Calculated properties

K2NiF4-type Ca2GeO4 in I4/mmm (+1% uniaxial strain along [110]) was studied in TPSS, where its average volume per atom equals 12.1 Å³/atom. In experiments on unstrained Ca2GeO4 (Pnma), the volume is 14.46 Å³/atom (295 K, diffraction).
Cd6S2SeTe3 in Cm (-1% biaxial strain in the (001) plane) was studied in AM05, where its average volume per atom equals 30.3 Å³/atom.